Calculations on 2H-molybdenum(IV) selenide with PBEsol yield a formation enthalpy of -0.71 eV per atom. In the lab, it shows a formation enthalpy of -234.2 kJ/mol (powder, 298.15 K, fluorine-combustion calorimetry). With r²SCAN+rVV10, we obtain for Fe3Al2Si4 (Cmcm) a formation enthalpy of -0.27 eV per atom. Calculations on SiI4 (Pa-3) with PET-OMat (a learned potential that was trained on PBE), at its own relaxed structure and not DFT's yield a formation enthalpy of -0.38 eV per atom. Measurements on SiI4 (Pa-3) find a formation enthalpy of -189.5 kJ/mol (298 K). Calculations on NdAlGe (I4₁md) with rev-vdW-DF2 yield a formation enthalpy of -0.72 eV per atom. Calculations on 1T-titanium(IV) selenide (P-3m1) with BLYP (remark: it relaxed far from the starting structure) yield a formation enthalpy of -1.15 eV per atom. Calculations on vacancy-ordered double perovskite cesium hexabromotellurate(IV) (Fm-3m) with optB88-vdW yield a formation enthalpy of -1.17 eV per atom. With MS2, we obtain for Co2MnGe (Fm-3m) a formation enthalpy of -0.36 eV per atom. Experimentally, Co2MnGe (Fm-3m) has a formation enthalpy of -127 kJ/mol (give or take 0.031, at 298 K, by direct synthesis calorimetry). With PBE, we obtain for delafossite AgInO2 (R-3m) a formation enthalpy of -1.03 eV per atom. Calculations on zirconium trisulphide (P2₁/m) with r²SCAN+D3 yield a formation enthalpy of -1.44 eV per atom. As measured, ZrS3 (P21/m) has a formation enthalpy of -619.8 kJ/mol (powder, assessed value from Chemical Thermodynamics of Zirconium). With rVV10, we obtain for cubic dimagnesium germanide a formation enthalpy of -0.25 eV per atom. In experiments on it, the formation enthalpy is -27.53 kcal/mol (298 K). With MS2, we obtain for Tl₂TeI₆ (P2₁/c) a formation enthalpy of -0.35 eV per atom. Calculations on CsAg₅Te₃ (P4₂/mnm) with AM05 yield a formation enthalpy of -0.27 eV per atom.